Calculated properties

Task: estimate the vdW-DF-cx result for rock-salt lead monotelluride [Fm-3m].
Answer: longitudinal wave velocity vl 3.11 km/s, transverse speed of sound 1.80 km/s and Debye temperature θD 172 K
Experiment gives it a longitudinal speed of sound of 2910 m/s (300 K, ultrasonic pulse-echo), a transverse speed of sound of 1610 m/s (300 K, ultrasonic pulse-echo) and a Debye temperature of 176.7 K (rock salt, 0 K, from elastic constants, ultrasonic wave velocity).

Task: estimate the AM05, Reuss's bound, as under hydrostatic pressure result for BaZnF4 (barium zinc fluoride) [Cmc2_1].
Answer: K0 55 GPa

Q: What does G0W0 and the Wannier-Mott model, for the lowest exciton, which may be dark or indirect give for orthorhombic silicon monophosphide [Cmc2_1] (geometry optimized at the r²SCAN+rVV10 level) (remark: estimated for the indirect exciton, with the direct one at 2.17 eV, and with the binding by the Wannier–Mott model)?
A: The computed optical band gap is 2.02 eV.
As measured, SiP (Cmc21) has a band gap of 1.71 eV.

Q: What does vdW-DF-cx give for cerussite (lead(II) carbonate)?
A: The formation energy from the elements is -1.45 eV per atom.
Experimentally, it has a formation enthalpy of -699.2 kJ/mol (cerussite, 298.15 K).

Task: estimate the optB88-vdW result for Sc2Cu2Sr3O5S2 [I4/mmm].
Answer: formation energy from the elements -2.66 eV per atom

Q: What does B3LYP give for Gd3Ga5O12 (GGG) [Ia-3d]?
A: The Debye temperature θD is 507 K.
In the lab, it shows a Debye temperature of 515 K (garnet, from elastic constants).

Q: What does r²SCAN+D4 give for Rb2In2Te6O16 [P-1]?
A: The mean atomic volume is 17.4 Å³/atom.
In experiments on it, the volume is 17.27 Å³/atom (298 K, diffraction).

Q: What does BLYP give for tetragonal tricadmium diphosphide?
A: The formation energy from the elements is -0.12 eV per atom.
As measured, it has a formation enthalpy of -120 kJ/mol (298 K, thermochemical tables).